Relaxed structures from a DFT study of interstitial Pt in As2Te3 (C2/m)

They can include metastable forms and reference structures, such as a clean host or a free molecule. Learned potentials proposed many of the starting structures, and made any amorphous part.

A periodic cell (As20PtTe30, charge +4), relaxed in r2SCAN+rVV10 with forces of up to 0.11 eV/Å left:
51
Lattice="-0.8559 0 9.9521 7.3066 -10.0542 0.0239 7.3066 10.0542 0.0239" pbc="T T T"
Pt 7.307 -4.021 0.023
Te 5.421 -5.96 0.276
Te 5.419 -2.09 0.28
Te 12.715 0.05 0.397
Te 5.414 1.963 0.374
Te 5.475 6.035 0.398
As 2.831 -2.108 1.414
As 2.876 1.864 1.443
As 10.145 4.116 1.441
As 10.18 0.148 1.467
As 10.373 -4.019 1.598
Te 7.469 -8.075 2.692
Te 7.437 -4.026 2.724
Te 7.463 0.032 2.684
Te 7.525 4.026 2.706
Te 7.533 8.04 2.707
Te 3.604 -4.021 3.335
Te 3.625 0.009 3.357
Te 10.924 2.002 3.381
Te 10.981 -1.99 3.5
Te 3.684 4.001 3.465
As 8.498 -6.119 4.181
As 8.485 -1.928 4.177
As 1.125 -0.004 4.209
As 8.421 2.014 4.228
As 8.459 6.03 4.289
As 5.3 6.034 5.713
As 5.273 -6.118 5.826
As 5.258 -1.928 5.816
As 12.647 -0.001 5.801
As 5.321 2.018 5.766
Te 2.765 -1.989 6.511
Te 10.084 4 6.532
Te 10.141 0.008 6.642
Te 2.824 2 6.627
Te 10.156 -4.024 6.669
Te 6.299 -8.075 7.322
Te 6.321 -4.019 7.275
Te 6.287 0.03 7.301
Te 6.227 4.024 7.293
Te 6.23 8.038 7.297
As 3.385 -4.021 8.404
As 3.581 0.145 8.537
As 10.922 -2.104 8.586
As 10.886 1.862 8.557
As 3.621 4.117 8.564
Te 1.042 0.047 9.609
Te 8.351 1.961 9.627
Te 8.284 6.031 9.604
Te 8.342 -5.951 9.724
Te 8.338 -2.084 9.723

A periodic cell (As20PtTe30, charge +2), relaxed in r2SCAN+rVV10:
51
Lattice="-0.8559 0 9.9521 7.3066 -10.0542 0.0239 7.3066 10.0542 0.0239" pbc="T T T"
Te 5.446 -6.01 0.307
Te 12.657 -0.049 0.271
Te 5.46 -1.952 0.381
Te 5.309 2.041 0.438
Te 5.332 5.954 0.619
As 10.009 -4.15 1.313
As 10.145 0.01 1.316
As 2.964 -1.971 1.448
As 2.76 1.964 1.418
As 10.305 4.12 1.405
Te 7.245 -8.131 2.557
Te 7.317 -3.979 2.642
Te 7.507 7.962 2.843
Te 7.475 -0.031 2.86
Te 7.586 4.203 2.91
Te 11.073 -2.059 3.332
Pt 5.499 5.874 3.321
Te 3.872 -3.952 3.394
Te 3.555 0.101 3.448
Te 3.338 4.023 3.418
Te 10.987 1.956 3.493
As 8.07 -6.085 4.092
As 8.519 -2.149 4.234
As 1.019 0.074 4.168
As 8.487 1.954 4.345
As 8.782 6.082 4.434
As 12.475 0.046 5.593
As 5.186 -6.005 5.654
As 5.359 -1.962 5.756
As 5.437 1.987 5.832
As 5.26 5.977 5.777
Te 10.008 -4.038 6.454
Te 2.866 -1.926 6.598
Te 10.025 -0.029 6.614
Te 2.912 2.05 6.627
Te 10.035 4.079 6.62
Te 6.199 -8.048 7.104
Te 6.267 8.053 7.068
Te 6.286 -4.023 7.166
Te 6.395 4.012 7.291
Te 6.369 -0.007 7.351
As 10.754 -1.97 8.398
As 3.598 -3.952 8.474
As 3.628 0.011 8.614
As 10.948 2.024 8.584
As 3.573 3.871 8.583
Te 8.341 -6.089 9.528
Te 8.315 -1.999 9.556
Te 1.073 -0.073 9.573
Te 8.375 2.096 9.659
Te 8.45 6.074 9.693

A periodic cell (As20PtTe30, charge +2, net moment 2 μB), relaxed in r2SCAN+rVV10:
51
Lattice="-0.8559 0 9.9521 7.3066 -10.0542 0.0239 7.3066 10.0542 0.0239" pbc="T T T"
Te 5.425 -6.046 0.348
Te 12.659 -0.027 0.348
Te 5.441 -1.984 0.382
Te 5.347 2.021 0.39
Te 5.348 6.026 0.515
As 10.015 -4.05 1.213
As 2.793 1.936 1.332
As 2.976 -2.028 1.445
As 10.127 0.051 1.351
As 10.257 4.079 1.427
Te 7.333 -4.024 2.596
Te 7.348 -8.056 2.681
Te 7.416 -0.007 2.763
Te 7.511 4.177 2.881
Te 7.494 7.884 2.85
Pt 5.409 6.013 3.302
Te 3.834 -4.007 3.391
Te 10.903 -2.008 3.38
Te 3.538 0.065 3.446
Te 3.551 3.998 3.368
Te 10.928 1.961 3.463
As 8.285 -5.98 4.136
As 8.355 -2.111 4.176
As 1.032 0.045 4.21
As 8.436 1.957 4.265
As 8.742 6.025 4.416
As 5.263 -6.015 5.713
As 12.537 0.035 5.686
As 5.332 -2.003 5.763
As 5.382 1.986 5.777
As 5.253 6.021 5.781
Te 10.03 -4.041 6.542
Te 2.838 -1.974 6.601
Te 10.083 -0.028 6.636
Te 2.888 2.034 6.618
Te 10.094 4.035 6.624
Te 6.238 -8.045 7.186
Te 6.296 -4.028 7.221
Te 6.355 4.01 7.244
Te 6.294 8.078 7.162
Te 6.313 -0.013 7.31
As 3.591 -4.001 8.51
As 10.854 -1.941 8.485
As 3.593 3.928 8.529
As 3.631 0.01 8.572
As 10.934 2.006 8.583
Te 8.352 -6.082 9.513
Te 8.342 -1.989 9.536
Te 1.067 -0.074 9.585
Te 8.367 2.085 9.643
Te 8.42 6.052 9.679

A periodic cell (As20PtTe30), relaxed in r2SCAN+rVV10 with forces of up to 0.12 eV/Å left:
51
Lattice="-0.8559 0 9.9521 7.3066 -10.0542 0.0239 7.3066 10.0542 0.0239" pbc="T T T"
Te 5.393 -6.075 0.338
Te 5.399 2.057 0.337
Te 5.512 -2.012 0.422
Te 12.671 -0.011 0.404
Te 5.369 6.048 0.376
As 10.114 -4.001 1.257
As 10.106 -0.021 1.257
As 2.847 1.992 1.267
As 10.15 4.051 1.301
As 3.054 -2.003 1.571
Te 7.372 -4.048 2.745
Te 7.369 0.021 2.757
Te 7.53 -8.05 2.863
Te 7.528 4.038 2.869
Te 7.535 8.049 2.973
Te 10.775 -2.013 3.223
Te 3.765 -4.049 3.429
Te 3.766 0.033 3.434
Te 11.01 1.959 3.417
Te 3.713 4.071 3.392
As 8.284 -2.016 4.222
As 8.503 -5.967 4.256
As 1.305 0.037 4.332
As 8.499 1.946 4.263
As 8.614 6.004 4.357
Pt 5.474 8.047 4.89
As 12.251 0.356 5.387
As 4.954 5.681 5.358
As 5.399 -6.017 5.818
As 5.247 -2.008 5.801
As 5.406 1.996 5.82
Te 2.904 1.999 6.597
Te 10.203 4.038 6.616
Te 10.013 -4.012 6.654
Te 2.761 -2.011 6.695
Te 10 -0.008 6.658
Te 6.293 -8.136 7.212
Te 6.295 4.115 7.215
Te 6.415 8.05 7.318
Te 6.272 -3.985 7.351
Te 6.276 -0.036 7.355
As 11.199 -2.006 8.48
As 10.903 1.998 8.516
As 3.6 4.042 8.487
As 3.628 -4.026 8.598
As 3.634 0.006 8.603
Te 8.335 -6.13 9.494
Te 8.359 -2.01 9.523
Te 8.335 2.111 9.498
Te 1.085 -0.031 9.675
Te 8.389 6.068 9.704

A periodic cell (As20PtTe30, charge +1, net moment 1 μB), relaxed in r2SCAN+rVV10 with forces of up to 0.10 eV/Å left:
51
Lattice="-0.8559 0 9.9521 7.3066 -10.0542 0.0239 7.3066 10.0542 0.0239" pbc="T T T"
Te 5.408 -6.088 0.349
Te 5.409 2.072 0.344
Te 5.516 -2.007 0.436
Te 12.647 -0.035 0.381
Te 5.348 6.072 0.358
As 10.089 -4.021 1.234
As 10.08 -0.001 1.237
As 2.853 1.976 1.277
As 10.159 4.063 1.308
As 3.061 -2.007 1.59
Te 7.393 -4.047 2.762
Te 7.391 0.023 2.768
Te 7.529 -8.061 2.865
Te 7.531 4.048 2.874
Te 7.536 8.044 3.007
Te 10.807 -2.014 3.173
Te 3.777 -4.062 3.446
Te 11.033 1.986 3.411
Te 3.728 4.051 3.389
Te 3.775 0.044 3.454
As 8.354 -2.013 4.217
As 8.508 -5.962 4.266
As 8.51 1.939 4.267
As 1.306 0.05 4.35
As 8.618 5.988 4.382
Pt 5.456 8.047 4.892
As 4.907 5.683 5.341
As 12.209 0.355 5.367
As 5.393 -6 5.804
As 5.264 -2.007 5.806
As 5.395 1.979 5.807
Te 9.96 -4.028 6.639
Te 9.958 0.009 6.643
Te 2.894 2 6.614
Te 10.199 4.039 6.636
Te 2.792 -2.008 6.717
Te 6.274 -8.15 7.164
Te 6.276 4.129 7.167
Te 6.401 8.047 7.318
Te 6.278 -3.992 7.358
Te 6.281 -0.03 7.361
As 11.185 -2.008 8.465
As 10.909 2.014 8.516
As 3.604 4.023 8.486
As 3.648 -4.018 8.612
As 3.649 0.001 8.615
Te 8.337 -6.157 9.499
Te 8.357 -2.012 9.509
Te 8.335 2.136 9.501
Te 1.088 -0.048 9.687
Te 8.397 6.084 9.716

A periodic cell (As20PtTe30, charge +3, net moment 1 μB), relaxed in r2SCAN+rVV10 with forces of up to 0.12 eV/Å left:
51
Lattice="-0.8559 0 9.9521 7.3066 -10.0542 0.0239 7.3066 10.0542 0.0239" pbc="T T T"
Te 5.344 2.039 0.339
Te 5.489 -6.081 0.369
Te 5.489 -1.97 0.37
Te 12.649 -0.033 0.372
Te 5.35 6.042 0.573
As 10.018 -4.011 1.23
As 2.79 1.936 1.326
As 3.02 -2.058 1.44
As 10.101 0.075 1.363
As 10.321 4.062 1.462
Te 7.388 -4.025 2.675
Te 7.424 -8.034 2.799
Te 7.403 0.004 2.774
Te 7.571 4.179 2.866
Te 7.569 7.878 2.876
Te 10.923 -1.974 3.323
Te 3.664 3.978 3.287
Pt 5.45 6.044 3.317
Te 3.892 -4.027 3.398
Te 3.625 0.072 3.468
Te 10.925 1.934 3.493
As 8.446 -5.931 4.225
As 8.392 -2.091 4.212
As 1.123 0.046 4.28
As 8.421 1.962 4.289
As 8.797 6.026 4.422
As 5.296 -6.043 5.721
As 5.293 -2.005 5.727
As 12.586 0.029 5.713
As 5.279 1.978 5.689
As 5.192 6.033 5.763
Te 9.949 -4.026 6.442
Te 2.823 -2.014 6.627
Te 10.091 -0.035 6.643
Te 2.788 2.042 6.625
Te 10.136 4.016 6.65
Te 6.31 4.008 7.144
Te 6.284 -8.061 7.218
Te 6.312 -4.027 7.186
Te 6.281 0.011 7.224
Te 6.314 8.053 7.153
As 3.651 -4.025 8.516
As 10.85 -1.874 8.538
As 3.533 3.894 8.509
As 3.648 -0.013 8.571
As 10.948 2.02 8.595
Te 8.326 -6.079 9.537
Te 8.334 -1.966 9.538
Te 1.087 -0.112 9.613
Te 8.391 2.119 9.633
Te 8.476 6.029 9.716

A periodic cell (As20PtTe30, charge +3, net moment 1 μB), relaxed in r2SCAN+rVV10:
51
Lattice="-0.8559 0 9.9521 7.3066 -10.0542 0.0239 7.3066 10.0542 0.0239" pbc="T T T"
Te 5.399 2.033 0.245
Te 12.812 -0.025 0.401
Te 5.417 6.116 0.413
Te 5.273 -6.039 0.54
Te 5.245 -1.827 0.463
As 2.65 -1.84 1.139
As 10.133 -3.951 1.396
As 2.91 2.26 1.408
As 10.332 -0.091 1.519
As 9.995 3.872 1.451
Te 7.249 3.733 2.633
Te 7.427 -3.92 2.742
Te 7.677 -0.08 2.749
Te 7.506 -7.987 2.89
Te 7.227 7.821 2.901
Te 4.663 -0.003 3.347
Te 3.622 4.071 3.374
Te 3.31 -4.043 3.545
Te 11.027 -2.031 3.457
Te 10.903 2.147 3.486
Pt 2.449 -1.467 3.676
As 8.416 -5.882 4.236
As 8.02 5.711 4.21
As 8.384 1.982 4.292
As 8.534 -2.095 4.36
As 1.133 0.366 4.684
As 5.244 1.622 5.429
As 5.467 -2.153 5.821
As 12.739 0.081 5.765
As 5.382 6.025 5.838
As 5.266 -5.962 5.907
Te 2.857 -2.046 6.333
Te 2.73 1.879 6.272
Te 10.155 -4.018 6.59
Te 10.204 0.087 6.602
Te 10.074 4.092 6.838
Te 6.276 -0.07 7.214
Te 6.331 8.116 7.235
Te 6.288 -7.988 7.35
Te 6.334 4.128 7.406
Te 6.267 -4.059 7.489
As 3.5 0.019 8.401
As 10.963 -1.905 8.508
As 10.852 1.98 8.598
As 3.855 4.196 8.643
As 3.553 -4.138 8.797
Te 0.953 0.127 9.463
Te 8.403 -5.991 9.675
Te 8.427 -1.923 9.662
Te 8.328 1.922 9.66
Te 8.226 6.084 9.679

A periodic cell (As20PtTe30, charge +2), relaxed in r2SCAN+rVV10:
51
Lattice="-0.8559 0 9.9521 7.3066 -10.0542 0.0239 7.3066 10.0542 0.0239" pbc="T T T"
Te 5.32 -6.177 0.236
Te 5.527 -2.126 0.209
Te 5.413 1.993 0.399
Te 5.415 6.039 0.434
Te 12.436 -0.044 0.48
As 2.975 -2.069 1.27
As 2.809 2.06 1.276
As 9.867 -0.182 1.413
As 10.186 4.029 1.4
As 10.148 -4.024 1.636
Te 7.484 -4.501 2.689
Te 7.645 8.061 2.737
Te 7.616 -8.215 2.858
Te 7.559 4.114 2.916
Te 7.272 -0.568 3.039
Te 3.876 -4.063 3.217
Te 11.034 -2.06 3.308
Te 10.903 1.902 3.264
Te 3.869 0.018 3.415
Te 3.784 3.944 3.421
As 8.607 -6.241 4.328
As 1.321 -0.113 4.297
As 8.701 6.118 4.272
Pt 6.397 -2.83 4.4
As 8.715 2.365 4.575
As 8.778 -1.823 4.787
As 5.086 -6.351 5.494
As 4.891 -1.311 5.51
As 12.448 -0.125 5.725
As 5.293 2.254 5.739
As 5.278 6.069 5.749
Te 9.865 3.963 6.453
Te 6.258 -4.291 6.633
Te 2.632 -2.047 6.579
Te 9.915 -0.05 6.589
Te 2.831 2.05 6.642
Te 10.105 -4.099 6.662
Te 6.123 -8.177 7.115
Te 6.326 0.211 7.189
Te 6.313 4.155 7.287
Te 6.228 8.066 7.251
As 3.696 -3.909 8.403
As 3.628 0.183 8.564
As 10.822 -2.146 8.686
As 10.723 1.912 8.7
As 3.624 4.106 8.657
Te 8.47 6.09 9.542
Te 8.342 -6.107 9.578
Te 8.288 -2.257 9.644
Te 1.106 0.027 9.57
Te 8.181 1.907 9.591

A periodic cell (As20PtTe30, charge +4), relaxed in r2SCAN+rVV10:
51
Lattice="-0.8559 0 9.9521 7.3066 -10.0542 0.0239 7.3066 10.0542 0.0239" pbc="T T T"
Te 5.271 2.05 0.321
Te 5.419 -1.903 0.366
Te 5.374 5.889 0.412
Te 5.354 -6.006 0.453
Te 12.817 -0.108 0.498
As 9.904 3.992 1.171
As 10.062 -4.089 1.39
As 2.75 2.039 1.416
As 2.867 -1.906 1.471
As 10.284 -0.293 1.463
Te 7.407 -8.049 2.831
Te 7.443 -3.984 2.753
Te 7.466 -0.01 2.931
Te 7.542 3.995 2.931
Te 7.592 8.038 2.94
Te 3.66 0.078 3.334
Te 10.953 -2.067 3.381
Te 3.538 4.043 3.358
Te 3.853 -4.063 3.47
Te 11.239 1.992 3.656
As 8.367 -6.015 4.258
As 8.454 -2.063 4.338
As 1.218 0.041 4.334
As 8.576 1.995 4.289
As 8.702 6.193 4.571
As 4.873 -2.369 5.342
As 12.226 0.25 5.545
As 4.965 2.076 5.576
As 5.057 -6.163 5.685
As 5.474 6.065 5.719
Te 10.228 -3.96 6.547
Te 2.499 -2.11 6.518
Te 2.561 2.019 6.623
Te 9.893 -0.062 6.769
Pt 8.259 2.056 6.777
Te 9.943 4.118 6.798
Te 6.108 -4.009 7.024
Te 6.231 0.216 6.96
Te 6.186 -8.097 7.163
Te 6.161 3.85 7.199
Te 6.324 8.012 7.212
As 3.406 3.987 8.516
As 11.091 -2.228 8.636
As 3.595 0.136 8.57
As 3.681 -3.956 8.719
As 11.129 1.928 8.853
Te 8.336 1.89 9.513
Te 8.235 -5.992 9.568
Te 8.415 -2.022 9.623
Te 1.069 -0.056 9.595
Te 8.314 6.049 9.678

A periodic cell (As40PtTe60, charge +4), relaxed in r2SCAN+rVV10:
101
Lattice="-14.6132 0 -0.0479 -6.4507 10.0542 -9.9761 -6.4507 -10.0542 -9.9761" pbc="T T T"
Te -14.8 -0.013 -19.617
As -17.341 -0.004 -18.605
Te -20.03 -0.038 -17.095
Te -12.704 2.02 -17.07
Te -12.639 -2.018 -17.049
Te -16.438 -1.998 -16.582
Te -23.794 0.025 -16.64
Te -16.408 2.024 -16.47
As -18.966 2.035 -15.754
As -18.875 -2.01 -15.565
As -11.559 -3.973 -15.477
As -11.617 0.03 -15.538
As -11.616 4.012 -15.539
As -22.595 -2.309 -14.681
As -22.571 2.038 -14.479
As -15.093 -3.995 -14.365
As -15.088 0.056 -14.401
As -15.14 3.949 -14.422
Te -10.281 -2.045 -13.386
Te -10.167 6.064 -13.412
Te -10.259 -6.066 -13.279
Te -17.53 -3.966 -13.31
Te -10.338 2.022 -13.344
Pt -19.217 2.081 -13.278
Te -17.54 4.174 -13.289
Te -17.521 -0.022 -13.232
Te -21.217 0.21 -13.056
Te -21.39 -4.051 -13.011
Te -13.995 -1.985 -12.882
Te -13.972 2.006 -12.88
Te -21.314 3.901 -12.907
Te -14.039 -6.017 -12.843
Te -13.987 5.997 -12.844
As -9.31 -8.059 -11.387
As -16.626 -6.094 -11.424
As -9.266 -4.041 -11.436
As -9.27 8.041 -11.406
As -16.556 -2.154 -11.283
As -9.252 0.042 -11.291
As -9.392 3.993 -11.274
As -16.474 6.105 -11.261
As -16.361 1.922 -11.205
Te -19.13 1.97 -10.514
Te -19.208 -6.057 -10.374
Te -19.139 6.059 -10.361
Te -11.855 -8.025 -10.304
Te -11.838 -4.02 -10.276
Te -19.146 -2.015 -10.347
Te -11.777 -0.001 -10.302
Te -11.877 4.055 -10.259
Te -11.842 8.069 -10.291
Te -15.689 -8.037 -9.652
Te -8.35 -6.02 -9.662
Te -8.299 -1.988 -9.683
Te -15.657 -4.093 -9.613
Te -15.548 -0.054 -9.574
Te -8.347 2.034 -9.601
Te -15.612 4.031 -9.575
Te -8.357 6.019 -9.632
Te -15.618 8.098 -9.596
As -18.312 4.009 -8.793
As -18.255 -8.045 -8.612
As -10.873 -5.985 -8.612
As -18.283 -4.131 -8.618
As -10.848 -2.017 -8.567
As -18.237 8.122 -8.582
As -18.151 -0.187 -8.537
As -10.895 2.02 -8.472
As -10.88 6.083 -8.538
Te -13.548 -5.938 -7.108
Te -6.22 -4.004 -7.098
Te -13.44 -1.98 -7.13
Te -6.153 -0.003 -7.112
Te -13.477 2.021 -7.086
Te -6.15 4.041 -7.092
Te -13.502 6.042 -7.1
Te -17.366 -6.022 -6.698
Te -17.315 -2.026 -6.676
Te -9.932 -4.002 -6.625
Te -9.957 0.023 -6.619
Te -17.257 2.012 -6.595
Te -9.987 4.037 -6.596
Te -17.263 5.985 -6.585
As -12.363 -3.965 -5.592
As -12.393 0.001 -5.588
As -5.102 2.015 -5.586
As -12.427 4.045 -5.577
As -5.142 -2.041 -5.547
As -16.025 0.023 -4.468
As -16.019 3.885 -4.458
As -15.861 -3.989 -4.442
As -8.627 2.003 -4.383
As -8.592 -2.042 -4.349
Te -11.04 -2.037 -3.338
Te -3.806 -0.006 -3.315
Te -11.068 2.004 -3.343
Te -14.877 -2.021 -2.924
Te -14.901 1.955 -2.926
Te -7.569 0.002 -2.834
As -10.16 0.004 -1.43
Te -12.737 -0.029 -0.358

A periodic cell (As20PtTe30, charge +2), relaxed in r2SCAN+rVV10:
51
Lattice="-0.8559 0 9.9521 7.3066 -10.0542 0.0239 7.3066 10.0542 0.0239" pbc="T T T"
Te 5.524 -2.157 0.199
Te 5.399 2.058 0.268
Te 12.612 -0.055 0.432
Te 5.286 6.067 0.368
Te 5.432 -6.3 0.646
As 2.901 -2.059 1.255
As 2.884 2.22 1.296
As 10.03 -3.914 1.468
As 10.007 -0.037 1.532
As 10.098 3.776 1.535
Te 7.352 -0.016 2.642
Te 7.335 -4.107 2.723
Te 7.649 8.016 2.702
Te 7.545 -8.185 2.802
Te 7.396 3.978 2.773
Te 3.919 -0.004 3.292
Te 3.626 4.034 3.328
Te 10.745 -1.999 3.489
Te 10.839 1.976 3.465
Te 3.638 -4.272 3.848
As 8.435 -6.087 4.218
As 8.188 -2.026 4.195
As 1.375 -0.151 4.221
As 8.377 2.113 4.406
As 8.323 5.848 4.435
As 4.962 -1.619 5.182
As 4.978 2.116 5.513
As 5.29 6.107 5.721
As 5.833 -6.11 5.849
As 12.771 -0.02 5.912
Pt 4.011 -4.529 6.508
Te 2.746 -2.089 6.5
Te 10.017 -4.005 6.577
Te 10.22 0.032 6.591
Te 2.579 1.962 6.64
Te 9.088 4.02 6.588
Te 6.172 0.117 6.849
Te 6.726 -4.032 7.08
Te 6.033 4.007 7.177
Te 6.321 7.976 7.35
Te 6.375 -8.146 7.514
As 3.634 0.124 8.415
As 3.447 4.184 8.511
As 10.839 -2.031 8.628
As 10.861 1.775 8.662
As 3.794 -4.309 8.955
Te 8.511 5.923 9.535
Te 8.229 -5.982 9.635
Te 8.299 -1.996 9.632
Te 1.155 -0.086 9.627
Te 8.312 1.929 9.651

A periodic cell (As40PtTe60, charge +2), relaxed in r2SCAN+rVV10:
101
Lattice="-14.6132 0 -0.0479 -6.4507 10.0542 -9.9761 -6.4507 -10.0542 -9.9761" pbc="T T T"
Te -14.882 0.067 -19.694
As -17.413 -0.049 -18.563
Te -12.663 -1.944 -17.189
Te -19.969 -0.041 -17.096
Te -12.65 2.006 -17.046
Te -16.423 -2.016 -16.62
Te -23.687 0.106 -16.616
Te -16.471 1.98 -16.635
As -11.835 -4.103 -15.577
As -18.86 -2.053 -15.593
As -11.585 -0.042 -15.61
As -18.893 1.983 -15.567
As -11.585 4.055 -15.599
As -22.543 -1.567 -14.805
As -15.062 -4.031 -14.404
As -22.426 2.197 -14.44
As -15.106 4.002 -14.39
As -15.044 -0.03 -14.336
Te -10.931 -6.079 -13.456
Pt -8.885 -4.415 -13.528
Te -17.529 -4.01 -13.397
Te -10.191 -1.989 -13.45
Te -17.533 4.01 -13.353
Te -17.5 0.013 -13.332
Te -10.228 2.04 -13.299
Te -10.229 6.048 -13.324
Te -21.331 0.122 -13.068
Te -20.866 -3.993 -12.901
Te -13.971 -2.037 -12.868
Te -21.316 4.111 -12.876
Te -13.997 5.984 -12.89
Te -14.166 -6.068 -12.803
Te -14.003 1.996 -12.847
As -16.693 -6.01 -11.474
As -9.491 -8.146 -11.433
As -16.592 -1.981 -11.399
As -9.262 0.036 -11.448
As -16.56 1.988 -11.405
As -9.319 4.042 -11.387
As -16.581 6.016 -11.412
As -9.346 8.001 -11.382
As -9.231 -4.192 -11.073
Te -19.275 -6.049 -10.359
Te -11.813 -4.064 -10.378
Te -19.134 -1.961 -10.377
Te -19.135 6.057 -10.358
Te -11.957 -8.102 -10.267
Te -11.802 -0.013 -10.334
Te -19.143 2.053 -10.338
Te -11.841 4.009 -10.289
Te -11.877 7.997 -10.316
Te -15.673 -8.002 -9.71
Te -15.665 -4.047 -9.727
Te -8.256 -2.107 -9.742
Te -15.622 -0.008 -9.676
Te -8.308 2.008 -9.701
Te -8.335 6.064 -9.661
Te -15.625 8.007 -9.681
Te -15.655 4.009 -9.641
Te -8.335 -6.171 -9.543
As -18.231 -7.872 -8.691
As -18.22 -3.922 -8.657
As -18.223 8.048 -8.673
As -10.894 -2.013 -8.606
As -10.844 2.01 -8.589
As -18.205 3.952 -8.617
As -10.88 6.017 -8.554
As -10.931 -6.137 -8.488
As -18.204 0.053 -8.548
Te -6.233 -0.073 -7.257
Te -6.218 -4.047 -7.179
Te -13.412 -2.045 -7.188
Te -6.27 3.985 -7.178
Te -13.484 -6.048 -7.091
Te -13.445 1.984 -7.15
Te -13.485 6.011 -7.125
Te -17.314 -5.993 -6.694
Te -17.339 -2.007 -6.713
Te -9.921 -0.049 -6.68
Te -17.321 2.053 -6.654
Te -9.924 4 -6.658
Te -9.963 -4.071 -6.628
Te -17.401 5.914 -6.298
As -5.215 -2.002 -5.712
As -12.373 -4.023 -5.572
As -12.354 -0.011 -5.647
As -5.125 2.099 -5.56
As -12.378 3.999 -5.647
As -15.939 -3.954 -4.394
As -8.628 -2.064 -4.421
As -15.914 0.039 -4.364
As -8.678 1.959 -4.415
As -15.267 4.03 -4.327
Te -11.052 -2.039 -3.378
Te -3.792 0.002 -3.39
Te -11.119 1.931 -3.375
Te -14.866 -1.973 -2.883
Te -7.544 -0.029 -2.921
Te -14.865 1.935 -2.726
As -10.089 -0.027 -1.432
Te -12.658 -0.058 -0.348

A periodic cell (As20PtTe30, charge +1, net moment 1 μB), relaxed in r2SCAN+rVV10:
51
Lattice="-0.8559 0 9.9521 7.3066 -10.0542 0.0239 7.3066 10.0542 0.0239" pbc="T T T"
Te 5.267 -6.01 0.313
Te 5.506 -2.133 0.386
Te 12.616 -0.088 0.418
Te 5.417 6.115 0.392
Te 5.601 2.148 0.52
As 2.972 2.089 1.252
As 3.013 -1.948 1.447
As 9.921 3.882 1.358
As 10.204 -4.006 1.501
As 10.067 -0.088 1.47
Te 7.46 -8.032 2.516
Te 7.434 -4.117 2.643
Te 7.331 -0.09 2.706
Te 7.352 4.01 2.667
Te 7.505 8.103 2.858
Te 10.801 -2.071 3.447
Te 10.831 1.965 3.428
Te 3.629 3.962 3.368
Te 3.665 0.012 3.488
Te 3.759 -3.955 3.651
As 8.402 -6.124 4.127
As 8.286 2.011 4.121
As 8.251 -2.08 4.241
As 1.082 0.15 4.152
As 8.608 6.426 4.625
As 5.367 -2.478 5.212
As 5.19 6.02 5.662
As 5.271 -6.22 5.767
As 12.536 0.018 5.767
As 5.683 2.201 5.816
Pt 4.085 -0.654 6.146
Te 3.117 1.909 6.536
Te 10.046 -4.154 6.648
Te 10.03 0.005 6.613
Te 10.056 3.909 6.625
Te 1.9 -2.009 6.683
Te 6.189 -4.144 7.122
Te 6.579 0.099 7.097
Te 6.295 -8.154 7.319
Te 6.45 4.278 7.276
Te 6.048 8.027 7.259
As 3.387 -4.201 8.475
As 10.72 -1.982 8.514
As 3.771 4.154 8.629
As 4.032 -0.009 8.701
As 10.917 1.941 8.66
Te 8.496 -6.056 9.543
Te 1.382 -0.104 9.465
Te 8.326 1.955 9.618
Te 8.225 -2.051 9.664
Te 8.287 6.026 9.737

A periodic cell (As20PtTe30, charge +1, net moment 1 μB), relaxed in r2SCAN+rVV10 with forces of up to 0.11 eV/Å left:
51
Lattice="-0.8559 0 9.9521 7.3066 -10.0542 0.0239 7.3066 10.0542 0.0239" pbc="T T T"
Te 5.424 -6.001 0.349
Te 12.745 -0.024 0.325
Te 5.396 5.977 0.344
Te 5.355 -1.999 0.439
Te 5.363 1.952 0.575
As 2.731 1.955 1.308
As 10.19 -4.059 1.368
As 2.819 -2.03 1.394
As 10.276 0.015 1.398
As 10.258 4.028 1.454
Te 7.267 -8.04 2.542
Te 7.271 7.981 2.568
Te 7.391 -4.034 2.695
Te 7.488 3.875 2.837
Te 7.538 0.129 2.864
Pt 5.51 1.928 3.313
Te 3.393 0.007 3.426
Te 11.155 2.021 3.402
Te 3.558 3.96 3.377
Te 3.525 -3.932 3.463
Te 10.928 -2.109 3.483
As 0.789 -0.01 4.034
As 8.269 -6.125 4.117
As 8.422 -2.097 4.243
As 8.303 6.087 4.18
As 8.754 1.999 4.378
As 5.315 -6.015 5.743
As 12.549 0.005 5.718
As 5.305 6.058 5.69
As 5.41 -2.051 5.813
As 5.394 1.963 5.783
Te 2.859 1.97 6.484
Te 10.128 -4.102 6.628
Te 2.889 -1.972 6.597
Te 10.078 -0.01 6.61
Te 10.13 4.064 6.613
Te 6.282 -8.055 7.177
Te 6.377 4.056 7.183
Te 6.262 8.048 7.198
Te 6.34 -4.055 7.31
Te 6.429 -0.071 7.291
As 3.568 4.025 8.442
As 3.603 -0.097 8.544
As 10.878 2.035 8.502
As 3.604 -3.997 8.583
As 10.933 -2.058 8.589
Te 8.369 -6.042 9.514
Te 1.059 -0.038 9.489
Te 8.388 -1.995 9.647
Te 8.368 5.974 9.622
Te 8.417 2.013 9.687
